Simulation summary

Crystal; Symmetry; Case; Method; Remark; Result; measured
Al2CO; R-3m, no. 166; -; r²SCAN; -; "Frohlich mass (hole) 1.5 m_e; Frohlich mass (electron) 0.32 m_e"; -
MgGeO3; Pbca; -; r²SCAN; -; "rms displacement along one axis at 298 K (Mg) 0.075 Å; rms displacement along one axis at 298 K (Ge) 0.063 Å; rms displacement along one axis at 298 K (O) 0.079 Å"; -
wurtzite InSb; P6_3mc, no. 186; 300 K; r2SCAN+rVV10; -; "median free path (heat carriers) 160 nm; median speed (heat carriers) 1.8 km/s; median lifetime (heat carriers) 69 ps"; -
Ba5Sb4; Cmce, no. 64; electron carriers; r2SCAN+SOC; The undoped crystal's own electrons and holes change the coefficient by 10 μV/K or more up to 10¹⁹ per cm³ at 600 K and up to 10²⁰ at 900 K, and the second set's often at heavier doping and lower temperature too. Those values, of which some even have their sign reversed, hang on the gap, and on giving electrons and holes the same relaxation time. r2SCAN usually makes a gap too narrow. HSE06 gives these bands a gap of 0.69 eV; "Seebeck coefficient at 300 K (doping 1e+18 per cm³) -717 μV/K; Seebeck coefficient at 300 K (doping 1e+19 per cm³) -520 μV/K; Seebeck coefficient at 300 K (doping 1e+20 per cm³) -324 μV/K; Seebeck coefficient at 300 K (doping 1e+21 per cm³) -134 μV/K"; -
LiSr3TaO6; R-3c, no. 167; electron carriers; HSE06+SOC; -; "Seebeck coefficient at 300 K (doping 1e+18 per cm³) -626 μV/K; Seebeck coefficient at 300 K (doping 1e+19 per cm³) -428 μV/K; Seebeck coefficient at 300 K (doping 1e+20 per cm³) -238 μV/K; Seebeck coefficient at 300 K (doping 1e+21 per cm³) -85 μV/K"; -
GdSF; P4/nmm, no. 129; -; r²SCAN; -; calculated band gap 1.75 eV; band gap 2.53 eV (optical absorption edge)
Rb2LiPO4; Cmc2_1, no. 36; -; r²SCAN; -; "mean on site force constant (Rb) 43 N/m; mean on site force constant (Li) 90 N/m; mean on site force constant (P) 1000 N/m; mean on site force constant (O) 305 N/m"; -
CdGaSbSe; R3m; -; HSE06+SOC; -; "undoped conductivity over relaxation time (600 K) 0.0014 ×10¹⁸ per Ω m s; undoped conductivity over relaxation time (900 K) 0.029 ×10¹⁸ per Ω m s"; -